DFT results

formula; space group; case; theory; volume [Å³/atom]; measured
Zr2TiCo3Cu6; Fmmm; +1.6% biaxial strain in the (001) plane; hybrid DFT (HSE06); 13.3; -
TiHfGe2O8; No. 44; under biaxial strain of +0.75% in the (001) plane; BEEF-vdW; 10.9; -
Sn4S6TeSe; No. 6; -; r²SCAN+D3(BJ); 25.7; -
IrPbBaGe2; No. 107; -; hybrid DFT (HSE06); 23.6; -
SnO2; No. 122; -; DFT (PBEsol); 22.0; SnO2 (P42/mnm): volume 11.91 Å³/atom (diffraction)
CuCo9WTi; No. 160; -; SevenNet-0 (machine-learned potential); 11.7; -
Ag2CdSiS2Se2; C2; +1.6% biaxial strain in the (001) plane; DFT (PBEsol); 23.4; -
β-cristobalite SiO2; No. 122; under biaxial strain of +1.2% in the (100) plane; DFT (r2SCAN); 15.5; unstrained SiO2 (P3121): volume 12.58 Å³/atom (diffraction)
CO2; No. 136; -; CHGNet 0.3.0+D3(BJ) (machine-learned potential); 15.7; CO2 (Pa-3): volume 14.82 Å³/atom (150 K, diffraction)
Zr4CN; No. 119; -; N12; 16.4; -
Ni3CoTa4Si4; No. 25; -; DFT (r2SCAN); 15.0; -
NiCo3Pt; No. 160; uniaxial strain ∥ [010]: -0.75%; hybrid DFT (HSE06); 12.8; -
Al12MoNb2; No. 8; -; DFT (r2SCAN); 16.5; -
Ag5TaMg4; No. 123; -; DFT (PBEsol); 17.4; -
WSr2O4; No. 139; under biaxial strain of +3% in the (100) plane; vdW-DF3-opt2; 14.6; -
C8H6N2O2Se4; No. 2; under biaxial strain of +0.8% in the (100) plane; PET-OMAD-S+D3(BJ) (machine-learned potential); 11.9; -
B7NP6; No. 119; under biaxial strain of -1.5% in the (001) plane; GFN1-xTB (tight binding); 10.8; -
PtNi2IrSc2; No. 12; -; DFT (PBEsol); 14.9; -
low-temperature monoclinic BiBaO3; No. 14; under biaxial strain of +1% in the (001) plane; DFT (PBEsol); 16.6; unstrained BiBaO3 (P21/c): volume 16.36 Å³/atom (diffraction)
Zn2BeMgSe4; No. 42; -; DFT (r2SCAN); 22.0; -
TiCa2O4; No. 139; -; DFT (r2SCAN); 12.5; -
Li2MgSiS4; No. 39; -; DFT (LDA); 19.5; -
Pd8SbP2; No. 12; under biaxial strain of -1.5% in the (100) plane; PET-MAD-S 1.6 (machine-learned potential); 15.2; -
SnSe; No. 186; -; TM; 33.2; SnSe (Fm-3m): volume 27.27 Å³/atom (diffraction)